DFT results

Y<sub>3</sub>Lu<sub>3</sub>Ta<sub>2</sub>O<sub>14</sub> [C2], shear strain of +2.4% between the [010] and [001] directions by HSE06@PBE => theoretical smallest direct gap 5.712 eV
double perovskite Sr<sub>2</sub>YTaO<sub>6</sub> by DSH => theoretical smallest direct gap 6.660 eV [experiment: band gap = 4.7 eV (powder, diffuse reflectance)]
SiBr4 [I-43m] by HSE06+D3 => theoretical smallest direct gap 5.596 eV, hole mass (harmonic mean over directions) 1.999 m_e
Sr<sub>2</sub>CaGa<sub>2</sub>P<sub>4</sub> [P1], uniaxial [100] strain of +1.5% by r2SCAN => theoretical smallest direct gap 1.571 eV
BiInS<sub>3</sub> [Cmc2<sub>1</sub>] by HSE06+D3(BJ) => theoretical smallest direct gap 2.467 eV, median energy of the optical transitions 5.004 eV [experiment: BiInS3 (Pnma): band gap = 1.3 eV (film, 500 nm, optical absorption)]
Hf<sub>2</sub>TiS<sub>6</sub> [P-31m] by optPBE-vdW => theoretical smallest direct gap 1.109 eV
ScLaSe3 [P21/m] by HSE12 => theoretical smallest direct gap 1.796 eV
In<sub>2</sub>Ga<sub>2</sub>Al<sub>3</sub>Sb<sub>7</sub> [R3m] by PBEsol (remark: doubtful: the gap is so narrow that the bands may be crossed or inverted) => theoretical smallest direct gap 0.041 eV
Na<sub>2</sub>Se [Cmcm], constrained to the Ag<sub>2</sub>Se lattice by PBEsol => theoretical smallest direct gap 1.645 eV
C<sub>14</sub>H<sub>8</sub>Se<sub>2</sub> [Pbca] by HISS => theoretical smallest direct gap 3.625 eV, hole mass (harmonic mean over directions) 1.609 m_e
double perovskite Sr<sub>2</sub>AlTaO<sub>6</sub>, uniaxial [110] strain of +1% by PBEsol => theoretical smallest direct gap 3.563 eV
Cd<sub>3</sub>S<sub>2</sub>Se [P6<sub>3</sub>mc], under 2 GPa pressure by B3PW91 => theoretical smallest direct gap 2.165 eV, median energy of the optical transitions 7.008 eV
ZrSn<sub>2</sub>S<sub>4</sub>Se<sub>2</sub> [C2/m] by r²SCAN0 => theoretical smallest direct gap 2.270 eV
AgAlS<sub>2</sub> [P3m1] by TASK => theoretical smallest direct gap 3.196 eV [experiment: AgAlS2 (chalcopyrite, I-42d): band gap = 3.13 eV]
Ga<sub>2</sub>ScAl<sub>3</sub>N<sub>4</sub>P<sub>2</sub> [Cm], (001)-plane biaxial strain: +2%, cell clamped out of plane by HSE06 => theoretical smallest direct gap 0.739 eV, energy relative to the unstrained cell 10.12 meV/atom, mean in-plane stress, positive in tension 5.366 GPa
Si<sub>6</sub>H<sub>16</sub>O<sub>4</sub>P<sub>2</sub> [P-1] by HSE06+D3(BJ) => theoretical smallest direct gap 4.706 eV, hole mass (harmonic mean over directions) 1.757 m_e
vacancy-ordered double perovskite Rb2SeBr6 [Fm-3m], -2.4% uniaxial strain along [111] by LAK => theoretical smallest direct gap 2.351 eV
orthorhombic BaSi<sub>2</sub> [Pnma], under 4 GPa pressure by r2SCAN => theoretical smallest direct gap 0.940 eV [experiment: BaSi2 (Pnma): smallest direct gap = 1.39 eV (film, 500 nm, 295 K, direct absorption edge from photocurrent spectrum)]
HfZr<sub>2</sub>GeO<sub>8</sub> [Cmmm] by MS2 => theoretical smallest direct gap 2.598 eV
chalcopyrite AgGaSe<sub>2</sub> [I-42d], shear strain of +2.25% between the [001] and [110] directions by PBEsol => theoretical smallest direct gap 0.229 eV [experiment: unstrained AgGaSe2 (I-42d): band gap = 1.77 eV (optical transmission edge)]
C3H9Br2ISe [C2/c] by PBEsol => theoretical smallest direct gap 2.313 eV
SiGe<sub>3</sub>N<sub>4</sub>O<sub>2</sub> [P1], (001)-plane biaxial strain: +4.5%, cell clamped out of plane by evGW@r²SCAN => theoretical smallest direct gap 5.262 eV
In<sub>2</sub>Al<sub>4</sub>As<sub>5</sub>Sb [P3m1], constrained to the In<sub>2</sub>Al<sub>4</sub>P<sub>5</sub>Sb lattice by M06-SX => theoretical smallest direct gap 1.700 eV
C<sub>4</sub>H<sub>7</sub>BrINTe<sub>2</sub> [Cc], uniaxial [001] strain of -1% by r²SCAN+SOC => theoretical smallest direct gap 2.154 eV